PBEsol run on LuRhPt intermetallic [No. 74] (remark: without LO-TO splitting) finished: maximum zone-center phonon frequency (no LO-TO splitting) = 281 cm⁻¹
PBEsol run on Au4GeBi2S [I4/mmm] (remark: without LO-TO splitting) finished: maximum zone-center phonon frequency (no LO-TO splitting) = 180 cm⁻¹
LDA run on HfCu2Zn intermetallic [No. 123] (remark: without LO-TO splitting) finished: maximum zone-center phonon frequency (no LO-TO splitting) = 207 cm⁻¹
LDA run on Ru2Si [Fm-3m], at 4 GPa (remark: without LO-TO splitting) finished: maximum zone-center phonon frequency (no LO-TO splitting) = 424 cm⁻¹
r²SCAN run on MoCu2Au2 intermetallic [No. 164], on the lattice of MoPd2Au2 (remark: without LO-TO splitting) finished: maximum zone-center phonon frequency (no LO-TO splitting) = 215 cm⁻¹
PBEsol run on diyttrium triselenide (Y2Se3) [No. 12] (remark: without LO-TO splitting) finished: maximum zone-center phonon frequency (no LO-TO splitting) = 222 cm⁻¹
HISS run on TaZnGaMg [I-4m2] (remark: without LO-TO splitting) finished: maximum zone-center phonon frequency (no LO-TO splitting) = 338 cm⁻¹
EAM (force field) run on FePdNi intermetallic [No. 107] (remark: without LO-TO splitting) finished: maximum zone-center phonon frequency (no LO-TO splitting) = 251 cm⁻¹
CHGNet 0.3.0 (machine-learned potential) run on AlBAs2 [R3m] (remark: without LO-TO splitting) finished: maximum zone-center phonon frequency (no LO-TO splitting) = 462 cm⁻¹
PBEsol run on Co3CuAl2 [P4mm], +3% biaxial strain in the (001) plane (remark: without LO-TO splitting) finished: maximum zone-center phonon frequency (no LO-TO splitting) = 341 cm⁻¹
HSE06 run on Co6Zn3Si2Ge [No. 65], +2% biaxial strain in the (001) plane (remark: without LO-TO splitting) finished: maximum zone-center phonon frequency (no LO-TO splitting) = 360 cm⁻¹
PBEsol run on HfAgInSn intermetallic [No. 47] (remark: without LO-TO splitting) finished: maximum zone-center phonon frequency (no LO-TO splitting) = 173 cm⁻¹
PET-MAD-S 1.6 (machine-learned potential) run on germanium disulphide (GeS2) [No. 92] (remark: without LO-TO splitting) finished: maximum zone-center phonon frequency (no LO-TO splitting) = 429 cm⁻¹
PBEsol run on NaK2AgO2 (sodium potassium silver oxide) [No. 139] (remark: without LO-TO splitting) finished: maximum zone-center phonon frequency (no LO-TO splitting) = 572 cm⁻¹
PBEsol run on Sc8Zr2ZnIn [I4/mmm] (remark: without LO-TO splitting) finished: maximum zone-center phonon frequency (no LO-TO splitting) = 232 cm⁻¹
PET-MAD-S 1.6 (machine-learned potential) run on zinc-blende ZnS [No. 216], -0.8% biaxial strain in the (110) plane (remark: without LO-TO splitting) finished: maximum zone-center phonon frequency (no LO-TO splitting) = 284 cm⁻¹; vs measured: unstrained ZnS (F-43m): highest zone-centre phonon 277 cm⁻¹ (Raman scattering at room temperature)